DFT results

## Au1 Mg1 N1 [F$\bar{4}$3m]
DFT (PBE) results
density: 8.968 g/cm^3
average distance from each atom to its closest neighbor: 2.419 Å
cell parameter a: 5.586 Å
avg. NN distance at the Au site (4 neighbors): 2.419 Å

## zinc-blende BP
SevenNet-0 (machine-learned potential) results
H$_{V}$ (empirical estimate): 10.48 GPa
longitudinal sound velocity v$_{l}$ (polycrystalline): 9.645 km s⁻¹
S-wave velocity of the polycrystalline material: 4.824 km s⁻¹
θ$_{D}$^el: 711.0 K
measured: Vickers hardness 38 GPa (load-invariant hardness), Debye temperature 985 K

## hexagonal BN, -2% isotropic strain within the (0001) plane
GLLB-SC results
electron effective mass m*: 0.67 mₑ

## AlB3P4 [P-43m], +3% uniaxial strain along [111]
PW91 results
electron effective mass m*: 0.37 mₑ

## In1 S1 [Fm$\bar{3}$m], pressure: 1 GPa
DFT (PBE) results
cell parameter a: 5.654 Å
density: 5.398 g/cm^3
average distance from each atom to its closest neighbor: 2.827 Å
avg. NN distance at the S site (6 neighbors): 2.827 Å
measured: In1 S1 (Pnnm) at ambient pressure: density 5.18 g/cm³

## In1 N2 Y1 [P4/mmm], uniaxially strained by +1% along [110]
DFT (PBE) results
E$_{strain}$: 0.824 meV atom⁻¹
uniaxial normal stress (compression negative): 2.097 GPa

## Ca3MnO4 [P4/mmm]
DFT (PBEsol) results
remark: not the ground state
m$_{h}$* (harmonic average over directions): 0.866 mₑ
G$_{Hill}$: 76.52 GPa
VRH Young's modulus: 189.9 GPa
elastic stiffness constant C$_{11}$: 218.0 GPa
elastic stiffness constant C$_{12}$: 70.82 GPa
elastic stiffness constant C$_{13}$: 71.63 GPa

## Cd4Al6O12S [I-43m], -3% uniaxial strain along [111], other dimensions held
HSE06@PBE results
theoretical bandgap: 4.35 eV

## I1 K1 [Pm$\bar{3}$m], +1.6% isotropic strain within the (110) plane
PET-OMAD-S+D3(BJ) (machine-learned potential) results
E$_{strain}$: 1.712 meV atom⁻¹
⟨σ$_{∥}$⟩ (tension positive): 0.470 GPa

## As7 In8 P1 [I$\bar{4}$2m], pressure: 2 GPa
DFT (PBEsol) results
cell parameter a: 6.003 Å
unit-cell parameter c: 23.97 Å
density: 5.667 g/cm^3
average distance from each atom to its closest neighbor: 2.584 Å
shortest P–neighbor distance in the first coordination shell: 2.538 Å
longest P–X distance (X = first-shell neighbor): 2.538 Å

## In2 N5 Sc3 [I4/mmm]
r2SCAN meta-GGA results
remark: without LO-TO splitting
top zone-centre optical mode: 631 cm-1

## Co3 Pd1 Sb8 [R$\bar{3}$]
DFT (PBE) results
formation energy from the elements: -0.14 eV/atom

## SnMoSe4 [P2/m]
PET-MAD-S 1.6 (machine-learned potential) results
remark: doubtful: it includes the strain energy of another functional's geometry
formation energy from the elements: -0.39 eV/atom

## IrAuGe2 [Pmn21]
DFT (PBE) results
theoretical bandgap: 0.00 eV

## SnO2 [C2221]
DFT (PBE) results
remark: doubtful
m$_{h}$* (harmonic average over directions): 7.136 mₑ

## Al3 O6 Sc1 [Cm], +3.6% isotropic strain within the (100) plane
mBJ results
m$_{h}$* (harmonic average over directions): 5.491 mₑ